Simulation summary

Y2In (space group P6_3/mmc) by PET-OMat-S (machine-learned potential) (remark: without LO-TO splitting) -> highest zone-center phonon 159 cm-1
Os2Se5 (space group C2/m) by optB86b-vdW (remark: doubtful) -> density of states within about 0.2 eV of the Fermi level 0.444 states/eV per atom
calcium magnesium oxide (space group P3_121) by r2SCAN+D3(BJ)-ATM (remark: without LO-TO splitting) -> highest zone-center phonon 653 cm-1
VPd (space group P4/mmm) by PBEsol -> density of states within about 0.2 eV of the Fermi level 0.919 states/eV per atom, mean Fermi velocity 3.943 10⁵ m/s, shear modulus (Hill average) 105.9 GPa, Young's modulus (Hill average) 274.4 GPa, elastic constant C11 437.5 GPa, elastic constant C12 76.70 GPa
K2NbRuO6 (space group Fm-3m) by SevenNet-0 (machine-learned potential) -> longitudinal speed of sound in a polycrystal 7.731 km/s, transverse speed of sound in a polycrystal 4.274 km/s, elastic Debye temperature 606.5 K
Rb3ClBr2 (space group P-3m1), keeping the Cs3ClBr2 lattice by DD-r2SCANH -> calculated smallest direct gap 7.456 eV
IrCuAl2 (space group P-6m2) by HSE06 -> formation energy -0.4 eV/atom
gallium monoxide (space group Immm), biaxially strained by +4.5% in the (001) plane by DD-PBE0 -> calculated smallest direct gap 2.647 eV
KLiMgTe2 (space group I-4m2) by PET-OMAD-S (machine-learned potential) -> shear modulus (Hill average) 7.20 GPa, Young's modulus (Hill average) 19.19 GPa, elastic constant C11 43.47 GPa, elastic constant C12 7.67 GPa, elastic constant C13 9.20 GPa, elastic constant C33 33.56 GPa
YTl2InCl6 (space group R3) by HSE06 -> bulk modulus 14 GPa
Al2Si2S3O3 (space group P1) by LAK (remark: doubtful: the cell and its end members may not have kept one structure) -> energy of mixing from AlSiO3 and AlSiS3 in the P-31m structure 124.5 meV/atom
CsKNaAu3Bi2 (space group R3m) by HSE06 -> volume 32 Å³/atom
Ti3S2Se4 (space group P3m1), biaxially strained by -0.5% in the (0001) plane by BEEF-vdW -> volume 23 Å³/atom
MgScPtZn (space group F-43m) by HISS -> density of states within about 0.2 eV of the Fermi level 0.422 states/eV per atom, mean Fermi velocity 8.032 10⁵ m/s, shear modulus (Hill average) 45.55 GPa, Young's modulus (Hill average) 119.1 GPa, elastic constant C11 134.8 GPa, elastic constant C12 87.53 GPa
defect chalcopyrite cadmium thioaluminate (space group I-4) by vdW-DF-cx -> volume 22 Å³/atom [expt.: volume 22.82 Å³/atom (diffraction)]
B2NP (space group P-4m2), biaxially strained by +1% in the (001) plane by GFN1-xTB (tight binding) -> volume 9 Å³/atom
LiMn3S4F2 (space group P-3m1) by PBEsol+SOC -> magnetic moment 1.2 μB/atom
In3GaSe3S (space group R3m) by r2SCAN+D3(BJ) -> volume 27 Å³/atom
PdNiF6 (space group R-3) by PBE0 -> volume 12 Å³/atom
lead tetrachloride (space group C2/c), under 1.5 GPa pressure by HSE06+D3(BJ) -> calculated band gap 3.0 eV
Au3CuAg2 (space group C2/m), +3% [010] uniaxial strain, lateral dimensions fixed by PET-MAD-S 1.6 (machine-learned potential) -> lowest optical phonon at the zone centre (negative if imaginary) 55.53 cm⁻¹
LiLa2CuO2Te2 (space group P-4m2) by rMS-RPBEl (remark: doubtful) -> electron effective mass 0.47 m_e
Tl3H2F (space group Immm), under 1.5 GPa pressure by r2SCAN (remark: without LO-TO splitting) -> highest zone-center phonon 500 cm-1
Na3BiS4 (space group I-43m) by MACE-MPA-0 (machine-learned potential) -> elastic constant C11 31.93 GPa, elastic constant C12 9.26 GPa, elastic constant C44 -1.20 GPa
CuNbO3 (space group C2/m), +2.4% biaxial strain in the (001) plane by r2SCAN (remark: doubtful) -> mean electronic relative permittivity 5.742, long-wavelength refractive index (mean over directions) 2.396
Cd2Pb2SnS5 (space group R3m), keeping the Mg2Pb2SnS5 lattice by r2SCAN -> lowest optical phonon at the zone centre (negative if imaginary) 38.18 cm⁻¹
TiPt2Se6 (space group P-3m1), under 8 GPa pressure by r2SCAN+D3(BJ) -> lowest optical phonon at the zone centre (negative if imaginary) 45.59 cm⁻¹
ordered Mg0.5Zn0.5S (space group I-42d), under 4 GPa pressure by PBEsol -> volume 20 Å³/atom
SnCdSeTe (space group P6_3mc) by RS-DDH -> calculated band gap 0.8 eV
CsRbNaAlH6 (space group F-43m) by PBEsol -> bulk modulus 27 GPa
MnCoNiZn (space group F-43m) by MS-PBEl -> magnetic moment 1.1 μB/atom
ordered HgSe0.125Te0.875 (space group P3m1) by Stillinger-Weber (force field) (remark: without LO-TO splitting) -> highest zone-center phonon 200 cm-1